Computed values

[r²SCAN] monoclinic C6H2Cl2O4 in P21/c, no. 14: mean electron mass = 3.20 m_e
[EAM (force field)] hcp Fe in P63/mmc: volume = 12.3 Å³/atom; vs observed: Fe (Im-3m): volume 11.73 Å³/atom (diffraction)
[HSE] rhombohedral BiAlO3, [11-20] axis strained uniaxially by +1.2%: lattice constant a = 5.359 Å, lattice constant c = 13.35 Å, density = 8.446 g/cm³, mean distance to the nearest neighbour = 1.945 Å, shortest distance from O to its first shell of neighbours = 1.864 Å, longest distance from O to its first shell of neighbours = 2.010 Å; vs observed: unstrained BiAlO3 (R3c): a = 5.375, c = 13.391 Å (powder); unstrained BiAlO3 (perovskite, R3c): density 8.201 g/cm³ (from unit-cell volume)
[CHGNet 0.3.0 (machine-learned potential)] TeO2 in Ima2, +1.5% shear strain between [001] and [100]: energy relative to the unstrained cell = -0.189 meV/atom, shear stress = -0.112 GPa
[LDA] triclinic PdO2F2 in P-1, no. 2 (remark: doubtful: it relaxed to a cell whose proportions differ from the given one's by over 8%): hole mass (harmonic mean over directions) = 2.854 m_e
[r²SCAN] monoclinic NbW2AgAl5 in C2, no. 5: density of states within about 0.2 eV of the Fermi level = 0.503 states/eV per atom
[revTPSS] cubic Sc2Ti6N in Fm-3m, no. 225, [001] axis strained uniaxially by -1.5%: density of states within about 0.2 eV of the Fermi level = 1.274 states/eV per atom
[mBJ] magnesium metagermanate ilmenite, -1.5% strain along the [1-100] axis, no transverse cell relaxation: mean electron mass = 0.43 m_e
[r²SCAN] Zr4W in I4/m: volume = 21.6 Å³/atom
[r²SCAN] cubic perovskite AgZnF3: lattice constant a = 3.991 Å, density = 6.016 g/cm³, mean distance to the nearest neighbour = 2.161 Å; vs observed: a = 3.972 Å (powder)
[GFN1-xTB (tight binding)] hcp copper (remark: without LO-TO splitting): top optical phonon = 148 cm-1
[rev-vdW-DF2] MgTaAu6 in P4/mmm: energy of formation = -0.09 eV/atom